Compound; Space group; Method; Remark; Result; observed
Ta2Rh5Ga; Pbam; r²SCAN; -; resistivity–mean free path product along the worst axis 88.4 ×10⁻¹⁶ Ω m²; -
orthorhombic Sr5Sn2Bi2; Cmce, No. 64; r2SCAN+rVV10; -; "strontium 4d density of states at the Fermi energy per eV per strontium atom 0.087; tin 5s density of states at the Fermi energy per eV per tin atom 0.001; tin 5p density of states at the Fermi energy per eV per tin atom 0.21; bismuth 6s density of states at the Fermi energy per eV per bismuth atom 0.001; bismuth 6p density of states at the Fermi energy per eV per bismuth atom 0.32"; -
orthorhombic YZrPt; Pnma, No. 62; r²SCAN; -; "R(450 nm) 42 %; R(550 nm) 47 %; R(633 nm) 50 %; R(650 nm) 50 %"; -
Sc5RuAu4; P4/mmm; r²SCAN; metallic, and in good metals electrons carry most of the heat; "Pugh's ductility index (B/G) 2.85; longitudinal wave speed c_L 4.27 km/s; transverse speed of sound 2.09 km/s; mean sound velocity v_m 2.34 km/s; θ_Debye 263 K; minimum lattice thermal conductivity κ_min 0.67 W/mK"; -
rhombohedral SrMn3(CO3)4; R32, No. 155; r2SCAN+U; -; CBM effective mass 1.70 m_e; -
tetragonal NiAuZn6; P4/mmm, No. 123; r²SCAN; -; "C_abs/V of a small sphere in water (400–700 nm) 15 μm²/μm³; C_abs/V of a small sphere in water (700–1350 nm) 3.4 μm²/μm³"; -
rhombohedral TbHoN2; R-3m, No. 166; r²SCAN; 4f levels left out; computed minimum direct band gap 0.72 eV; -
monoclinic Ag3TeSe2; C2/m, No. 12; r2SCAN+rVV10; -; computed band gap in the presence of spin-orbit coupling 0.00 eV; -
triclinic C9H12O3; P-1, No. 2; HSE; -; computed band gap 5.2 eV; -
Rb5Zr2F13; C2/m; r2SCAN shifted to the HSE06 gap; -; "refractive index extrapolated to infinite wavelength 1.45; high-frequency relative permittivity 2.09; index of refraction at 589 nm 1.45; double refraction at long wavelengths 0.011; birefringence at a wavelength of 589 nm 0.012; V_d 88"; -
cubic ordered Mg0.25Zn0.75Se; P-43m, No. 215; r²SCAN; -; E_g (r2SCAN, no SOC) 2.13 eV; -
orthorhombic Sc3PS2; Immm, No. 71; r²SCAN; -; resistivity–mean free path product along the worst axis 17.0 ×10⁻¹⁶ Ω m²; -
Sr6PdAg5; Cmmm; r²SCAN; -; "strontium 4d density of states at the Fermi energy per eV per strontium atom 0.97; palladium 4d density of states at the Fermi energy per eV per palladium atom 0.10; silver 4d density of states at the Fermi energy per eV per silver atom 0.029"; -
LaPdAl2; Cmcm; r²SCAN; -; g(E_F) 0.75 per eV per atom; -
trigonal KNa2H3; P-3m1, No. 164; r²SCAN; -; "convex hull distance ΔE_hull 31 meV atom⁻¹; cohesive energy of the solid 1.93 eV per atom; mass per unit volume 1.48 g/cm3"; -
Mg4MnNb3N8; R-3m; r²SCAN; -; "Nb NQCC (absolute value) 21.7 MHz; highest pure quadrupole resonance frequency of niobium 3.54 MHz"; -
monoclinic (H3O)2GeF6·2H2O; P2_1/c, No. 14; r2SCAN+rVV10; -; VB1–VB2 splitting 0.00 eV; -
orthorhombic NdPdGa; Pnma, No. 62; r²SCAN; -; "mean atoms-in-molecules (AIM) charge on Nd 1.47 e; mean atoms-in-molecules (AIM) charge on Pd -1.22 e; mean atoms-in-molecules (AIM) charge on Ga -0.25 e"; -
monoclinic Y4Ga5Si2; P2/m, No. 10; r²SCAN; -; resistivity–mean free path product along the worst axis 20.8 ×10⁻¹⁶ Ω m²; -
tetragonal La2Th; I4/mmm, No. 139; r²SCAN; -; "spectral extent of optical hyperbolicity 0.00 eV; average imaginary part of the interband relative permittivity (800–2500 nm) 67"; -
triclinic CaAuF5; P-1, No. 2; r²SCAN; -; "computed slope of the minimum direct gap vs. ln(V/V_0) -0.56 eV; bulk modulus −V(∂P/∂V) 17.0 GPa"; -
orthorhombic Tb2ZrS5; Pnma, No. 62; HSE; 4f levels left out; computed minimum direct band gap 1.97 eV; -
monoclinic LiSrGdS3; C2/m, No. 12; r²SCAN; -; "electron DOS effective mass 0.51 m_e; N_c at 300 K 9.2e+18 cm^-3; E(next same-spin CB) − E(lowest CB) 0.80 eV; hole eff. mass 1.5 m_e; hole DOS mass m_dh 2.9 m_e; valence band effective density of states N_v at 300 K 1.2e+20 cm^-3"; -
HgCrO4; P21/c; r²SCAN; -; "mean Bader atomic volume of mercury 18.3 Å3; mean Bader atomic volume of chromium 7.3 Å3; mean Bader atomic volume of oxygen 15.2 Å3"; -
Pr(HSeO3)(SeO3); Pca21; HSE; 4f levels left out; computed band gap 5.2 eV; -
monoclinic Mg12Zn2In5; C2/m, No. 12; r²SCAN; -; "principal EFG component V_zz at the Zn site 2.13 ×10²¹ V/m²; (V_xx − V_yy)/V_zz at the Zn site 0.64; Zn NQCC (absolute value) 6.29 MHz; highest pure quadrupole resonance frequency of zinc 1.77 MHz"; -
cubic Ta6VAl; Pm-3, No. 200; r²SCAN; -; "size of the spin moment per vanadium atom with spin-orbit interaction included 1.02 Bohr magnetons; net spin moment μ_S from a spin-orbit calculation 1.08 μB per formula unit"; -
tetragonal La2RhAl7; P-4m2, No. 115; r²SCAN; -; "C_abs/V of a small sphere in water (400–700 nm) 15 μm²/μm³; C_abs/V of a small sphere in water (700–1350 nm) 3.5 μm²/μm³"; -
rhombohedral Ti2CSe; R3m, No. 160; r²SCAN; -; E_f -1.2 eV per atom; -
RbBrF6; R-3; r2SCAN shifted to the HSE06 gap; -; "refractive index extrapolated to infinite wavelength 1.71; high-frequency relative permittivity 2.94; index of refraction at 589 nm 1.76; double refraction at long wavelengths 0.016; birefringence at a wavelength of 589 nm 0.014; V_d 23"; -
α-TeI; -; r2SCAN+rVV10; -; volume per atom 39 A^3/atom; volume 38.50 Å³/atom (diffraction)
FeSb3(PO4)4; Pm; HSE; -; "computed minimum direct band gap 1.90 eV; computed band gap in the presence of spin-orbit coupling 1.88 eV"; -